{"formula": "intermetallic YTh3", "sg": "Pm-3m, no. 221", "case": "(111) facet, 11.5 Å thick layer", "xc": "r2SCAN", "mean nearest-neighbour distance [Å]": 3.463, "film thickness (nucleus to nucleus) [Å]": 8.745, "closest atom–atom distance [Å]": 3.424}
{"formula": "hexagonal delafossite copper scandium oxide", "case": "neutral V_{O} center, pure-element reservoirs, 32-atom supercell", "xc": "PBE", "energy of formation [eV]": 5.26}
{"formula": "diamond (carbon)", "case": "(110) facet, hydrogen-terminated film, 8.8 Å thick", "xc": "PBEsol", "theoretical energy gap [eV]": 2.15, "measured": "C (diamond, Fd-3m): band gap = 5.47 eV (undoped)"}
{"formula": "Al3BP4", "sg": "Cm, no. 8", "case": "(010) facet, 3.7 Å thick layer", "xc": "PBE", "electron affinity χ [eV]": 3.98}
{"formula": "zinc tin nitride (ZnSnN2)", "sg": "P-6m2, no. 187", "case": "(11-20) facet, 7.3 Å thick layer", "xc": "PBEsol", "surface energy γ [J/m2]": 1.03}
{"formula": "Pt3Au2Ag", "sg": "Amm2", "case": "(010) surface, 6.9 Å film", "xc": "BLYP", "theoretical energy gap [eV]": 0.00}
{"formula": "wurtzite magnesium selenide", "xc": "r²SCAN+D3(BJ)", "theoretical lowest direct bandgap [eV]": 3.349, "measured": "MgSe (zinc blende, F-43m): band gap = 4.05 eV (300 K)"}
{"formula": "Ca3MgF8", "sg": "Pm-3m", "xc": "PBE0@PBE", "theoretical energy gap [eV]": 9.37}
{"formula": "zinc-blende ZnO", "xc": "PBEsol", "mean atomic volume [Å3/atom]": 11.8, "measured": "ZnO (P63mc): volume = 11.90 Å³/atom (298 K, diffraction)"}
{"formula": "CdI2-type cobalt(IV) oxide", "case": "2D sheet, layer count 4", "xc": "rev-vdW-DF2", "density of electronic states g(E) within roughly 0.2 eV on either side of the Fermi level [states/eV per atom]": 0.874, "spin polarisation in the vicinity of the Fermi level [%]": -48.92, "highest spin magnetic moment among all atomic sites [μB]": 0.640}
{"formula": "ScGaY2N4 (scandium gallium yttrium nitride)", "sg": "Pm, no. 6", "xc": "r2SCAN", "static dielectric constant κ": 15.0}
{"formula": "Ni23B6 (nickel boride)", "sg": "Fm-3m, no. 225", "case": "neutral V_{Ni} center (next to 4 Ni), supercell of 29 atoms", "xc": "r2SCAN", "remark": "doubtful", "density of electronic states g(E) within roughly 0.4 eV on either side of the Fermi level [states/eV per atom]": 0.912, "spin polarisation in the vicinity of the Fermi level [%]": -39.82, "net spin magnetic moment per cell [μB]": 4.998}